Simulation summary

GaRuZn (Pmmm, #47); LAK; density of states within about 0.2 eV of the Fermi energy: 0.570 states/eV per atom; mean Fermi speed: 5.040 10⁵ m/s
PbSb2O6-type CaSb2O6 (P-31m), -3% biaxial strain in the (0001) plane; GGA-PBEsol; atomic volume: 13.1 Å^3/atom; vs observed: unstrained CaSb2O6 (P-31m): volume = 13.27 Å³/atom (294 K, diffraction)
HgLiKS2 (I-4m2, #119); GGA-PBEsol (remark: without LO-TO splitting); highest optical phonon frequency at Γ: 321 1/cm
ZnIrNb (P-6m2, #187); r²SCAN; theoretical electronic band gap: 0.00 eV
PtSn3S6Se2 (P3m1, #156); rVV10; single-crystal elastic constant C44: 9.55 GPa; Poisson's ratio (Voigt–Reuss–Hill average): 0.272
CdRbK3As2 (R3m, #160); GGA-PBEsol (remark: doubtful); average ε_∞: 5.441; isotropically averaged refractive index n(λ → ∞): 2.333
WRu (Pmma); r²SCAN+D3(BJ); density of states within about 0.2 eV of the Fermi energy: 0.983 states/eV per atom; mean Fermi speed: 3.959 10⁵ m/s
B2 CuPd (Pm-3m, #221), biaxially strained by -1.5% in the (111) plane; SCAN; density of states within about 0.2 eV of the Fermi energy: 0.835 states/eV per atom; mean Fermi speed: 3.451 10⁵ m/s; strain-induced change in total energy: 8.056 meV atom⁻¹; mean in-plane stress (negative in compression): -5.835 GPa
In7N2P4As (R3m, #160), -0.75% axial strain in the [11-20] direction; PET-MAD-S 1.6 (machine-learned potential); lowest Γ-point phonon frequency excluding acoustic modes (imaginary reported as negative): 28.59 1/cm
tellurantimony (antimony telluride), +0.8% axial strain in the [1-100] direction; HSE06+D3(BJ); atomic volume: 30.4 Å^3/atom; vs observed: unstrained Sb2Te3 (R-3m): volume = 31.97 Å³/atom (302 K, diffraction)
Y2O2Te (I4/mmm), +1.6% biaxial strain in the (110) plane; GGA-PBEsol; lattice parameter a: 3.905 Å; unit-cell edge length c: 12.50 Å; mass density: 5.881 g cm⁻³; average nearest-neighbor distance ⟨d_NN⟩: 2.467 Å; minimum first-shell coordination distance d_min of O: 2.232 Å; distance from oxygen to the furthest atom in its first coordination sphere: 2.232 Å
TaCu2 (Immm); HSE06; lowest Γ-point phonon frequency excluding acoustic modes (imaginary reported as negative): 111.2 1/cm
ordered YTe0.5Se1.5 (P-4m2, #115); MS1; theoretical electronic band gap: 0.00 eV
Al2NP (P3m1, #156); PET-OMAD-S (machine-learned potential) (remark: without LO-TO splitting); highest optical phonon frequency at Γ: 714 1/cm
Al2B3P4As (R3m); SOGGA; heat of formation: -0.14 eV/atom
LaLu3S8 (P1); AM05 (remark: doubtful: it includes the strain energy of another functional's geometry); heat of formation: -1.63 eV/atom